Calculated properties

crystal	space group	case	experiment	theory	remark	result
Cs2HfBrI5	I4mm, No. 107	Te_Br defect, on 1 of 4 sublattice sites	-	DFT-HSE06	-	calculated max. energy gap near E_F 1.577 eV; calculated gap between the highest occupied and lowest unoccupied levels 0.929 eV; total magnetic moment per cell 1 Bohr magnetons; maximum site-projected spin moment 0.540 Bohr magnetons
pyrochlore Sc2Mn2O7	-	Cd_Sc defect, on 1 of 8 sublattice sites	-	DFT-HSE06	-	calculated max. energy gap near E_F 2.384 eV; calculated gap between the highest occupied and lowest unoccupied levels 0.000 eV; total magnetic moment per cell 23 Bohr magnetons; maximum site-projected spin moment 3.020 Bohr magnetons
hexagonal LaBr3	P63/m	neutral Br vacancy, 24-atom cell	undoped LaBr3 (P63/m): band gap 5.3 eV	DFT-r2SCAN	-	calculated max. energy gap near E_F 3.200 eV; calculated gap between the highest occupied and lowest unoccupied levels 0.340 eV
Ca2MgO3	P-3m1, No. 164	-	-	r²SCAN+rVV10	-	calculated max. energy gap near E_F 4.559 eV; calculated gap between the highest occupied and lowest unoccupied levels 4.559 eV
PtS	P4_2/m, No. 84	Zn_Pt defect (site 3 of 3), on 1 of 16 sublattice sites	undoped PtS (tetragonal, B17, P42/mmc): optical gap 0.8 eV (polycrystal)	DFT-HSE06	-	calculated max. energy gap near E_F 1.363 eV; calculated gap between the highest occupied and lowest unoccupied levels 1.363 eV
ordered Mg0.25Zn0.75S	Pmm2, No. 25	In_Mg defect, on 1 of 4 sublattice sites	Mg0.25Zn0.75S (alloy, P63mc): band gap 3.95 eV (film, 300 K, optical transmission)	RS-DDH	doubtful: the moment doesn't fit the electron count, so bands are partly filled on this k-mesh	calculated max. energy gap near E_F 2.401 eV; calculated gap between the highest occupied and lowest unoccupied levels 0.000 eV; total magnetic moment per cell 0.750 Bohr magnetons; maximum site-projected spin moment 0.236 Bohr magnetons
Ga2Al2P3Sb	Pm, No. 6	-	-	DFT (LDA)	-	calculated max. energy gap near E_F 0.487 eV; calculated gap between the highest occupied and lowest unoccupied levels 0.487 eV
RbH3O2	Cc, No. 9	Se_O defect (3-fold site), on 1 of 12 sublattice sites	-	HSEsol	-	calculated max. energy gap near E_F 3.623 eV; calculated gap between the highest occupied and lowest unoccupied levels 3.623 eV